{"formula": "Sc3Rh2In3", "sg": "P-62m", "xc": "DFT-r2SCAN", "heat of formation [eV atom⁻¹]": -0.76}
{"formula": "HgCdAsBr", "sg": "Pmma", "xc": "vdW-DF3-opt2", "heat of formation [eV atom⁻¹]": -0.31}
{"formula": "Sr3MoO6", "sg": "R-3", "xc": "r²SCAN+rVV10", "heat of formation [eV atom⁻¹]": -2.90}
{"formula": "Y3AcBi8Ta4O28", "sg": "P2/m", "xc": "r²SCANh", "heat of formation [eV atom⁻¹]": -2.44}
{"formula": "Zr15RuSi16", "sg": "C2", "xc": "DFT-r2SCAN", "heat of formation [eV atom⁻¹]": -0.90}
{"formula": "CaTe2O5", "sg": "P2_1/c", "xc": "DFT-r2SCAN", "heat of formation [eV atom⁻¹]": -1.76}
{"formula": "Ag8In7HfTe8Se8", "sg": "C2", "xc": "r²SCAN+rVV10", "heat of formation [eV atom⁻¹]": -0.40}
{"formula": "La36NbW5O72", "sg": "P-1", "xc": "DFT-PBEsol", "heat of formation [eV atom⁻¹]": -3.30}
{"formula": "Sc10Te19", "sg": "P42/n", "xc": "r²SCAN+rVV10", "heat of formation [eV atom⁻¹]": -1.09}
{"formula": "Ca3SnF2", "sg": "Cmcm", "xc": "DFT-HSE06", "heat of formation [eV atom⁻¹]": -2.37}
{"formula": "SiS2 (silicon disulfide)", "sg": "P4_2/nmc", "experiment": "SiS2 (Ibam): formation enthalpy -250 kJ/mol (298 K, thermochemical tables)", "xc": "HSE06+D3", "heat of formation [eV atom⁻¹]": -0.70}
{"formula": "V3MoO4(PO4)4", "sg": "P2", "xc": "r²SCAN+rVV10", "heat of formation [eV atom⁻¹]": -2.42}